DFT results

compound & space group & case & method & remark & result & expt. \\
\hline
MnIr3Al2 & P4/mmm & Ga substituting for Al, 1 in 8 & v2-sregTM & - & density of states within about 0.4 eV of the Fermi energy 0.395 states/eV per atom; net spin magnetic moment per cell 0.056 μ_B; maximum local spin moment 3.554 μ_B & - \\
Ag$_{4}$TiSc & P4/mmm, no. 123 & Pd$_\text{Ag}$ (next to 5 Ag, 4 Sc and 1 Ti), 1 out of 16 & PBEsol+DMFT & - & highest long-lived on-site d-electron moment in the paramagnetic (PM) phase 0.664 μ_B; maximum short-time (τ = 0) d-shell moment 1.793 μ_B & - \\
ZrHf$_{4}$STe$_{9}$ & Cm, no. 8 & sheet, 1L & LDA & - & density of states within about 0.2 eV of the Fermi energy 0.217 states/eV per atom & - \\
Zn$_{2}$Sn$_{4}$CdBeTe$_{8}$ & P-1, no. 2 & - & PET-OMAD-S (machine-learned potential) & - & polycrystalline shear modulus in the Voigt-Reuss-Hill approximation 19.48 GPa; isotropic Young's modulus in the Voigt–Reuss–Hill (VRH) scheme 51.79 GPa; ω$_{max}$(Γ) of the simulation cell 175.8 1/cm; polycrystalline Poisson's ratio ν (Hill average) 0.329; longitudinal sound velocity v$_{l}$ (polycrystalline) 3.341 km s⁻¹; transverse elastic wave velocity in the polycrystal 1.686 km s⁻¹ & - \\
InAgTe$_{2}$ & Pna2$_{1}$, no. 33 & - & HSE06 & - & volume per atom 34.3 Å³ per atom & InAgTe2 (I-42d): volume 33.02 Å³/atom (diffraction) \\
TiTaO4 & P21/c & (010) surface, 9.4 Å film & r2SCAN+rVV10 & - & maximum local spin moment 0.699 μ_B & - \\
SnPb$_{3}$S$_{4}$ & Pmn2$_{1}$, no. 31 & N$_\text{S}$ (site 2 of 3), 1 out of 16 & SCAN & doubtful: it includes the strain energy of another functional's geometry & energy of substitution 2.98 eV & - \\
NbTa$_{2}$B$_{6}$ & P-31m, no. 162 & Vac$_\text{Ta}^{0}$, 27-atom host supercell, chemical potentials taken from the elemental phases & r2SCAN & - & defect formation enthalpy ΔH$_{f}$ 0.81 eV & - \\
MoNiB2 & P21/m & neutral H interstitial, 32-atom cell & PBEsol & - & density of states within about 0.4 eV of the Fermi energy 0.281 states/eV per atom & - \\
InCuBa$_{3}$ & C2/m, no. 12 & - & r2SCAN & - & density of states within about 0.4 eV of the Fermi energy 0.993 states/eV per atom & - \\
In$_{2}$IrO$_{6}$(001) & P4$_{2}$/mnm, no. 136 & film thickness 19.7 Å & r2SCAN+D3(BJ) & doubtful: it includes the strain energy of another functional's geometry & surface energy 1.85 J/m² & - \\
Nb$_{5}$Ta$_{8}$(100) & P-1, no. 2 & film thickness 15.7 Å & HSE06 & - & density of states within about 0.2 eV of the Fermi energy 0.966 states/eV per atom & - \\
Hf6NO & P-31c & S substituting for N, 1 in 4 & PBEsol & - & density of states within about 0.4 eV of the Fermi energy 0.563 states/eV per atom & - \\
CuAu$_{2}$Pd$_{2}$(110) & C2/m, no. 12 & film thickness 3.5 Å & r2SCAN & - & mean distance to the closest neighbouring atom 2.556 Å; film thickness t from the outermost nuclear positions 2.898 Å; shortest nearest-neighbor distance 2.487 Å & - \\
CoRu$_{7}$(11-20) & P-6m2, no. 187 & film thickness 6.7 Å & PBEsol & - & WF 4.57 eV & - \\
Cd5Zn3Se6Te2 & R3m & Cu substituting for Zn (site 1 of 3), 1 in 9 & r2SCAN & - & energy of substitution 1.42 eV & - \\
Ta3NbC2N2 & P-6m2 & (11-20) surface, 4.5 Å film & HSE03 & - & computed band-gap energy 0.00 eV & - \\
Na$_{2}$KP(100) & Pmmn, no. 59 & film thickness 14.7 Å & HSE12 & - & computed direct band gap 1.019 eV & - \\
SnGe5 & P63mc & P substituting for Ge (site 4 of 5), 1 in 40 & MACE-MPA-0 (machine-learned potential) & - & energy of substitution 0.16 eV & - \\
GaPd$_{2}$RhSc$_{4}$ & R-3m, no. 166 & - & MACE-MPA-0 (machine-learned potential) & - & heat of formation -0.86 eV atom⁻¹ & - \\
In3SbTe2 & Immm & (100) surface, 4.3 Å film & r2SCAN & doubtful & WF 4.57 eV & - \\
PtTi$_{6}$Te$_{2}$(10-10) & P-62m, no. 189 & film thickness 6.2 Å & r2SCAN & - & density of states within about 0.2 eV of the Fermi energy 1.498 states/eV per atom & - \\
AlGa$_{4}$Ni$_{5}$ & P4/mmm, no. 123 & - & LDA & doubtful: it includes the strain energy of another functional's geometry & heat of formation -0.46 eV atom⁻¹ & - \\
Ta4VMo & I4/mmm & - & HSE06 & - & transverse elastic wave velocity in the polycrystal 1.649 km s⁻¹; Debye temperature from elastic constants 217.4 K & - \\
CuAu-type IrNb & - & - & PBEsol & - & density of states within about 0.4 eV of the Fermi energy 0.820 states/eV per atom & - \\
PtSSe & C2/m & sheet, 2 layers & HSE12 & - & ionization potential 6.02 eV & - \\
Pt$_{3}$TeS$_{4}$Se & - & sheet & r2SCAN+rVV10 & doubtful & CBM depth below vacuum 4.01 eV & - \\
NbTa$_{2}$AsP$_{2}$(010) & Amm2, no. 38 & film thickness 5.0 Å & PBEsol & - & WF 4.41 eV & - \\
HMnOCl & Cmc2$_{1}$, no. 36 & Mn$_\text{Cl}^{0}$, 32 atoms/cell & LDA & doubtful & computed largest gap near E$_{F}$ 0.460 eV & - \\
Mg5S4Se & I4/mmm & - & rSCAN & doubtful & CBM effective mass 0.34 m_e & - \\
GaNi$_{2}$Ti$_{2}$ & P4/mbm, no. 127 & Vac$_\text{Ni}^{0}$, 30 atoms/cell & r2SCAN & - & mean outward relaxation of the nearest neighbours around the defect -0.086 Å; largest atomic shift in the host crystal 0.257 Å & - \\
CuNi$_{8}$(110) & I4/mmm, no. 139 & film thickness 20.8 Å & r2SCAN & - & total magnetic moment per atom 0.63 μ_B/atom & - \\